Zn₂CuBS₄ (I-4, #82) by SevenNet-l3i5 (machine-learned potential) => volume 17.1 Å³ per atom
Mg3Ti2Ru (P4/mmm) by r²SCAN => volume 18.5 Å³ per atom
CoMoVTi (F-43m, #216) by MACE-MPA-0 (machine-learned potential) => volume 13.7 Å³ per atom
AlB₄P₃As₂ (R3m, #160), at 6 GPa by PET-OMAD-S (machine-learned potential) => volume 13.3 Å³ per atom
CGe2Si5 (I-42m) by r²SCAN => volume 17.7 Å³ per atom
V₁₀ZrHf (C2/m, #12) by MACE-MPA-0 (machine-learned potential) => volume 15.0 Å³ per atom
Pd5Ag (P4/mmm) by LDA => volume 14.4 Å³ per atom
InPdHfMg (F-43m, #216) by LDA => volume 18.0 Å³ per atom
Co₂SrB₂N (I4/mmm, #139), at 5 GPa by r2SCAN+SOC => volume 10.7 Å³ per atom
GeC (R-3m, #166), -1.5% biaxial strain in the (0001) plane by r²SCAN => volume 12.0 Å³ per atom
TiCo4Al3 (I4/mmm) by r²SCAN => volume 11.7 Å³ per atom
CSi₇ (I-42m, #121) by PBEsol => volume 17.0 Å³ per atom
GaPO₄ (I-4, #82) by SevenNet-0 (machine-learned potential) => volume 15.7 Å³ per atom [experiment: GaPO4 (P3121): volume = 12.74 Å³/atom (293 K, diffraction)]
MgTi5 (P-6m2) by r²SCAN => volume 18.0 Å³ per atom
HfSe3 (P21/m) by HSE06+D3(BJ) => volume 22.3 Å³ per atom
BiAsO₄ (I4₁/a, #88), -0.5% biaxial strain in the (110) plane by PBEsol => volume 12.5 Å³ per atom [experiment: unstrained BiAsO4 (I41/a): volume = 12.58 Å³/atom (diffraction)]